formula & symmetry & system & theory & remark & result & observed \\
\hline
ordered In0.5Al1.5O3 & R3 & Pb_In center, 1/4 substitution & GGA-PBEsol & - & lattice parameter a 4.993 angstrom; cell length c 13.34 angstrom; mean dopant-site bond length (CN = 6) 2.312 angstrom; ΔV_atom/V_atom 1.289 % & - \\
HfSn2GeO8 & Cmm2 & - & GGA-PBE & - & lattice parameter a 6.706 angstrom; lattice constant b 6.742 angstrom; cell length c 6.324 angstrom & - \\
rock-salt ScN & Fm-3m & V substituting for Sc, 1 in 16 & GGA-PBEsol & - & lattice parameter a 4.441 angstrom; mean dopant-site bond length (CN = 6) 2.126 angstrom; ΔV_atom/V_atom -2.124 % & - \\
NbTi3C4 & Pmmm & B_C center (site 2 of 3), 12.5% B substitution & GGA-PBEsol & - & lattice parameter a 3.082 angstrom; lattice constant b 4.355 angstrom; cell length c 6.157 angstrom; mean dopant-site bond length (CN = 6) 2.210 angstrom; ΔV_atom/V_atom 1.283 % & - \\
Li2MnCoAs2 & P-4m2 & Ga substituting for Li, 1 in 8 & GGA-PBE & doubtful & lattice parameter a 3.832 angstrom; cell length c 6.144 angstrom; mean dopant-site bond length (CN = 9) 2.733 angstrom; ΔV_atom/V_atom -0.070 % & - \\
BaMgSe2 & R-3m & As substituting for Se, 1 in 14 & GGA-PBE & - & lattice parameter a 4.337 angstrom; cell length c 20.97 angstrom; mean dopant-site bond length (CN = 3) 2.860 angstrom; ΔV_atom/V_atom 0.255 % & - \\
chalcopyrite LiGaTe2 & I-42d & Al substituting for Ga, 1 in 10 & r²SCAN & - & lattice parameter a 6.373 angstrom; cell length c 11.83 angstrom; mean dopant-site bond length (CN = 4) 2.628 angstrom; ΔV_atom/V_atom 0.018 % & - \\
GaAlO3 & R-3 & Pb_Ga center, 1/8 substitution & GGA-PBE & - & lattice parameter a 4.996 angstrom; cell length c 13.56 angstrom; mean dopant-site bond length (CN = 6) 2.294 angstrom; ΔV_atom/V_atom 3.750 % & - \\
ZnInAlS4 & R3m & Sn substituting for In, 1 in 4 & GGA-PBE & - & lattice parameter a 3.966 angstrom; cell length c 32.53 angstrom; mean dopant-site bond length (CN = 6) 2.739 angstrom; ΔV_atom/V_atom 0.763 % & - \\
Au & - & film with its surfaces parallel to the (111) planes, roughly 12 angstroms thick & GGA-PBEsol & - & lattice parameter a 2.902 angstrom; mean nearest-neighbour (NN) spacing 2.886 angstrom; thickness d from the bottommost to the topmost atom 9.408 angstrom & - \\
GaVSe4 & I-4 & - & GGA-PBEsol & - & lattice parameter a 5.439 angstrom; cell length c 10.18 angstrom & - \\
zinc-blende BeSe & F-43m & - & GGA-PBEsol & - & lattice parameter a 5.129 angstrom; density ρ 4.331 g/cm3; mean nearest-neighbour (NN) spacing 2.221 angstrom; mean nearest-neighbour (NN) distance of selenium for a coordination number of 4 2.221 angstrom & a = 5.14 Å (cF8), density = 4.315 g/cm³ (sphalerite) \\
TaW2MoS8 & P3m1 & - & PBE+D3(BJ) & - & lattice parameter a 3.190 angstrom; cell length c 24.10 angstrom & - \\
TiLi & Pm-3m & - & GGA-PBEsol & - & lattice parameter a 3.139 angstrom; density ρ 2.943 g/cm3; mean nearest-neighbour (NN) spacing 2.718 angstrom; mean nearest-neighbour (NN) distance of titanium for a coordination number of 8 2.718 angstrom & - \\
TaVN2 & Pmm2 & - & GGA-PBE & - & lattice parameter a 2.791 angstrom; lattice constant b 2.872 angstrom; cell length c 4.927 angstrom; density ρ 10.92 g/cm3; mean nearest-neighbour (NN) spacing 2.148 angstrom; mean nearest-neighbour (NN) distance of nitrogen for a coordination number of 6 2.162 angstrom & - \\
BaTiO3 & Pmm2 & C_O center (site 1 of 3), +1.5% equibiaxial strain parallel to (100), C doping level 8.33% & GGA-PBEsol & - & lattice parameter a 4.006 angstrom; lattice constant b 4.019 angstrom; cell length c 4.097 angstrom; mean dopant-site bond length (CN = 2) 2.090 angstrom; ΔV_atom/V_atom 2.179 % & - \\
MnFe2Co & Cmmm & - & GGA-PBEsol & - & lattice parameter a 2.767 angstrom; lattice constant b 3.962 angstrom; cell length c 7.946 angstrom; density ρ 8.601 g/cm3; mean nearest-neighbour (NN) spacing 2.416 angstrom; min. internuclear distance 2.416 angstrom & - \\
Ge2Sn & P-3m1 & - & GGA-PBE & - & lattice parameter a 4.293 angstrom; cell length c 10.55 angstrom; density ρ 5.208 g/cm3; mean nearest-neighbour (NN) spacing 2.579 angstrom; minimum interatomic distance excluding H atoms 2.488 angstrom & - \\
Li2TaNbO6 & R3 & Pd substituting for Li (site 2 of 2), 1 in 8 & GGA-PBEsol & - & lattice parameter a 5.167 angstrom; cell length c 13.87 angstrom; mean dopant-site bond length (CN = 6) 2.304 angstrom; ΔV_atom/V_atom 1.898 % & - \\
Bi2OSe2 & - & two-dimensional structure & GGA-PBE & - & lattice parameter a 4.051 angstrom; thickness d from the bottommost to the topmost atom 12.34 angstrom & - \\
MgCu2O3 & Pmmn & - & GGA-PBEsol & - & lattice parameter a 4.021 angstrom; lattice constant b 9.318 angstrom; cell length c 3.180 angstrom; density ρ 5.558 g/cm3; mean nearest-neighbour (NN) spacing 1.925 angstrom; min. internuclear distance 1.890 angstrom & a = 4, b = 9.35, c = 3.19 Å (diffraction, on the paper's own axes) \\
KCu4S3 & P4/mmm & I_S center (4-fold site), 1/12 substitution & r²SCAN & - & lattice parameter a 3.899 angstrom; cell length c 9.502 angstrom; mean dopant-site bond length (CN = 4) 2.927 angstrom; ΔV_atom/V_atom 4.507 % & - \\
MgCdZn2O4 & P3m1 & - & GGA-PBE & - & lattice parameter a 3.359 angstrom; cell length c 21.97 angstrom & - \\
MnP-type PtSi & - & - & GGA-PBE & - & lattice parameter a 5.659 angstrom; lattice constant b 3.624 angstrom; cell length c 5.995 angstrom & a = 5.577, b = 3.587, c = 5.916 Å (diffraction, on the paper's own axes) \\
GeFe2O4 & I4_1/amd & - & LDA & - & lattice parameter a 5.840 angstrom; cell length c 8.262 angstrom & - \\
body-centered cubic Nb & - & Pb_Nb center, 1/32 substitution & r²SCAN & - & lattice parameter a 3.312 angstrom; mean dopant-site bond length (CN = 8) 2.951 angstrom; ΔV_atom/V_atom 0.854 % & - \\
WCr2Si6 & C222 & - & GGA-PBEsol & - & lattice parameter a 4.480 angstrom; lattice constant b 7.711 angstrom; cell length c 6.415 angstrom & - \\
3R-WS2 & R3m & Cr substituting for W, 1 in 16 & PBE+D3(BJ) & doubtful & lattice parameter a 3.150 angstrom; cell length c 18.10 angstrom; mean dopant-site bond length (CN = 6) 2.321 angstrom; ΔV_atom/V_atom -0.582 % & - \\
PtPd3Ge2Si2 & Pm & - & r²SCAN & - & lattice parameter a 5.674 angstrom; lattice constant b 3.570 angstrom; cell length c 6.152 angstrom; β (conventional cell) 90.19 ° & - \\
InGa3Al2N6 & P3m1 & - & GGA-PBE & - & lattice parameter a 3.243 angstrom; cell length c 15.90 angstrom & - \\
RbCuTe & P4/nmm & Co_Cu center, +1% (001) epitaxial strain, dopant fraction 1/8 & GGA-PBE & - & lattice parameter a 4.769 angstrom; cell length c 8.064 angstrom; mean dopant-site bond length (CN = 4) 2.721 angstrom; ΔV_atom/V_atom -0.057 % & - \\
Sn4S5Se3 & Pm & - & PBE+D3(BJ) & - & lattice parameter a 6.451 angstrom; lattice constant b 3.732 angstrom; cell length c 11.86 angstrom & - \\